DFT results

r2SCAN+D3(BJ) run on β-cristobalite silicon(IV) oxide (I-42d), biaxially strained by +4.5% in the (110) plane finished: computed smallest direct gap = 6.249 eV [experiment: unstrained SiO2 (P42/mnm): optical gap = 8.75 eV (single crystal, 290 K, optical absorption threshold)]
r2SCAN+D3(BJ)-ATM run on ScSb2Se3SBr (Cm) (remark: doubtful: it includes the strain energy of another functional's geometry) finished: formation energy = -0.96 eV/atom
DFT (r2SCAN) run on Ru3Nb (Pmm2) finished: density of states within about 0.2 eV of the Fermi level = 0.980 states/eV per atom, mean Fermi velocity = 3.912 10⁵ m/s, Drude plasma energy (mean over directions) = 6.021 eV, resistivity times mean free path, ρλ (mean over directions) = 6.947 10⁻¹⁶ Ω m², energy relative to the P63/mmc structure = 61.05 meV/atom
PBEsol+DMFT run on MnPt (P4/mmm), biaxially strained by +2.25% in the (110) plane finished: largest lasting moment of a d shell in the paramagnet = 3.967 μB, largest instantaneous moment of a d shell = 4.066 μB
DFT (PBEsol) run on β-gallium sesquioxide, +3% biaxial strain in (010), no Poisson relaxation finished: static dielectric constant = 12.9 [experiment: unstrained Ga2O3 (β, monoclinic, C2/m): static permittivity = 10]
DD-RSH-CAM run on Na2Sb2STe2Se (P1) finished: computed smallest direct gap = 1.156 eV
optB88-vdW run on V2Ti (Cmmm) finished: computed band gap = 0.00 eV
revTPSS run on HfTi2MoN4 (P3m1) finished: density of states within about 0.2 eV of the Fermi level = 0.563 states/eV per atom
optB86b-vdW run on Ni6SiGa (P4/mmm) finished: density of states within about 0.2 eV of the Fermi level = 0.919 states/eV per atom, spin polarisation near the Fermi level = -30.93 %, largest spin moment on one atom = 0.174 μB
DFT (r2SCAN) run on HgCdS2 (R3m), at 3 GPa finished: computed smallest direct gap = 0.514 eV
DFT (LDA) run on Sr2AsBr (R-3m) finished: hole mass (harmonic mean over directions) = 0.519 m_e
DFT (PBEsol) run on Pb2CdSeTe2 (I-4m2) (remark: doubtful) finished: electron effective mass = 0.49 m_e
DFT (r2SCAN) run on Sr2CAs2ClBr (Cm), uniaxially strained by -1.5% along [010] finished: volume = 29.6 Å³/atom
PBEsol+DMFT run on PtNi (R-3m), biaxially strained by +0.75% in the (10-10) plane finished: largest lasting moment of a d shell in the paramagnet = 0.530 μB, largest instantaneous moment of a d shell = 1.060 μB, mass enhancement of the quasiparticles = 2.368
DFT (PBEsol) run on hafnium monosilicide (Cmcm) finished: transverse speed of sound in a polycrystal = 3.093 km/s, elastic Debye temperature = 400.5 K
DFT (LDA) run on Mg6SSe2Te3 (Pm), -1.2% biaxial strain in the (100) plane finished: energy relative to the unstrained cell = 1.569 meV/atom, mean in-plane stress, positive in tension = -0.737 GPa